Computed values

r2SCAN meta-GGA predicts that Sr3Sc2O5Te [P4/mmm] has a volume of 17 Å³ per atom.
r2SCAN+D3(BJ) gives C₁₂H₁₂O₄ [C2/m] (P = 3 GPa) a theoretical band gap of 4.6 eV.
DFT (PBEsol) predicts that strontium iron oxide (Sr₂Fe₃O₅) [Cmmm] (non-spin-polarized) has a theoretical band gap of 0.0 eV.
TM predicts that vanadium tungsten oxide (VWO₄) [Pmn2₁] has a theoretical band gap of 0.0 eV.
HSE06 hybrid DFT gives MgAl2O4 spinel [Fd-3m] (+0.75% uniaxial strain along [111]) a volume of 9 Å³ per atom. Measurements on unstrained MgAl2O4 (Fd-3m) find a volume of 9.45 Å³/atom (diffraction).
DFT (PBEsol) predicts that SrCuTeO6 [P312] has a volume of 14 Å³ per atom.
AM05 gives the Mo-Fe-Ir compound MoFeIr₂ [Pmmm] (in the CrFeIr₂ lattice) a density of states within about 0.2 eV of the Fermi level of 0.773 states/eV per atom, a mean Fermi velocity of 4.195 10⁵ m/s, a spin polarisation near the Fermi level of 10.31 % and a largest spin moment on one atom of 1.939 μB.
HSE06 hybrid DFT gives MgCu₅S₅Se [P3m1] (remark: doubtful: it includes the strain energy of another functional's geometry) an energy of formation of -0.3 eV per atom.
r2SCAN meta-GGA predicts that the Ti-V-Co compound TiV₂Co [Immm] has a transverse speed of sound in a polycrystal of 3.385 km/s and an elastic Debye temperature of 479.5 K.
DFT (PBEsol) predicts that uranium manganese germanide (UMn₂Ge₂) [I4/mmm] has a lattice constant a of 3.857 Å, a lattice constant c of 10.63 Å, a density of 10.35 g/cm³ and a mean distance to the nearest neighbour of 2.512 Å. In experiments on it, a = 3.993, c = 10.809 Å (ThCr2Si2-type tetragonal, powder, 300 K, X-ray diffraction).
M06-SX predicts that strontium calcium lanthanum oxide (SrCaLa₄O₈) [Amm2] has a theoretical band gap of 4.4 eV.
r2SCAN meta-GGA predicts that barium magnesium oxide (BaMgO₂) [P4/nmm] has a mean electron mass of 0.52 electron masses.
OFR2 gives Ce2N2Cl5 [Cmmm] (at 2 GPa) (remark: doubtful) a density of states within about 0.2 eV of the Fermi level of 1.069 states/eV per atom.
r2SCAN meta-GGA predicts that ScAsRu₂O₆ [C2/m] has an energy of formation of -1.2 eV per atom.
CAM-B3LYP gives Cd4STe3 [P3m1] a theoretical band gap of 3.5 eV.
optB86b-vdW predicts that Hf₅C₄O [R-3m] (remark: doubtful: it includes the strain energy of another functional's geometry) has an energy of formation of -1.4 eV per atom.